Computed values

Compound, Symmetry, System, Method, Result, expt.
Y₂ScInN₄, "R3m, #160", -, DFT-r2SCAN, lattice parameter a 3.372 Å; unit-cell parameter c 32.51 Å; theoretical density 6.123 g/cm³; ⟨dNN⟩ 2.352 Å, -
NbSe₂, "C2/m, #12", -, optB86b-vdW, cell volume per atom 21.6 Å³ per atom, NbSe2 (P-6m2): volume = 21.56 Å³/atom (diffraction)
HfZrSn, "I4mm, #107", lattice parameters set to HfNbSn values, DFT-r2SCAN, density of states N(E) averaged over approximately EF ± 0.2 eV 0.476 states/eV per atom; mean Fermi velocity ⟨vF⟩ 3.285 10⁵ m/s; unscreened plasma energy averaged over polarisation directions 2.701 eV; intraband plasma frequency ωp (E ∥ ab) 2.305 eV; Drude ħω_p (c-axis component) 3.354 eV; orientationally averaged ρλ figure of merit 30.42 10⁻¹⁶ Ω m², -
Zr₄AgCu, "Cmmm, #65", -, DFT-HSE06, density of states N(E) averaged over approximately EF ± 0.2 eV 0.471 states/eV per atom, -